DFT results

crystal & space group & method & theoretical band gap [eV] & experimental value \\
\hline
In$_{2}$GeTe$_{4}$ & No. 121 & hybrid DFT (HSE06) & 0.27 & - \\
EuCo2Si2 & I4/mmm & hybrid DFT (HSE06) & 0.00 & band gap 0 eV (a metal, no gap) \\
La$_{4}$SiN$_{2}$ & No. 63 & DFT (r2SCAN) & 0.00 & - \\
BaLa$_{2}$Se$_{3}$ (barium lanthanum selenide) & No. 164 & hybrid DFT (HSE06) & 0.00 & - \\
MnSnVF$_{6}$ (manganese tin vanadium fluoride) & No. 163 & r2SCAN+U & 2.00 & - \\
Ba2Pt2Al & C2/c & DFT (r2SCAN) & 0.00 & - \\
Mn$_{4}$CoRu$_{3}$ intermetallic & No. 123 & DFT (r2SCAN) & 0.00 & - \\
LaInGe$_{2}$ (lanthanum indium germanide) & No. 123 & DFT (r2SCAN) & 0.00 & - \\
AlAsO4 & Cmcm & hybrid DFT (HSE06) & 5.09 & - \\
K$_{2}$B$_{12}$F$_{12}$ & No. 15 & DFT (r2SCAN) & 3.05 & - \\
Cs$_{2}$B$_{2}$S$_{3}$O$_{13}$ & No. 14 & DFT (r2SCAN) & 6.82 & - \\
La$_{2}$Hf$_{2}$O$_{7}$ (lanthanum hafnium oxide) & No. 36 & hybrid DFT (HSE06) & 5.67 & La2Hf2O7 (Fd-3m): band gap 5.6 eV (film, photoconductivity) \\
SrCu$_{2}$O$_{3}$ (strontium copper oxide) & No. 65 & hybrid DFT (HSE06) & 2.95 & - \\
Ca$_{4}$BiSbS & No. 63 & hybrid DFT (HSE06) & 1.38 & - \\
C12H12Cl3N2Sb & P-1 & hybrid DFT (HSE06) & 3.68 & - \\
RbAl3P6O20 & C2221 & hybrid DFT (HSE06) & 7.55 & - \\